Computed values

NiCu4Al2 in I4mm by r²SCAN -> formation energy -0.06 eV per atom
TiWS3Se in P3m1 by HSE06+D3(BJ) -> formation energy -1.12 eV per atom
rhombohedral lanthanum aluminate by r²SCAN -> formation energy -3.69 eV per atom [experiment: formation enthalpy = -1801.6 kJ/mol (perovskite, 298 K)]
Ni3Ag2Cu2 in C2/m by PBEsol -> formation energy 0.12 eV per atom
CuCoGe in P-62m by PET-OMat-S (machine-learned potential) -> formation energy -0.05 eV per atom
Ti2SnSiO8 in Imm2 by SevenNet-0+D3(BJ) (machine-learned potential) -> formation energy -2.61 eV per atom
TiWAlC in P-3m1 by PBEsol -> formation energy -0.43 eV per atom
Pb2Cd2SnSe5 in R-3m, R-3m order with 25% unlike pairs by r²SCAN -> formation energy -0.60 eV per atom
WHf2SSe5 in Cm by r²SCAN (remark: doubtful: it includes the strain energy of another functional's geometry) -> formation energy -1.12 eV per atom
HfW2N3 in P21/m by HSE06 -> formation energy -0.52 eV per atom
SrLiBi in P-6m2 by HSE06 -> formation energy -0.87 eV per atom
HfNi3 in Pmmn by HSE06 -> formation energy -0.42 eV per atom [experiment: HfNi3 (P63/mmc): formation enthalpy = -200 kJ/mol]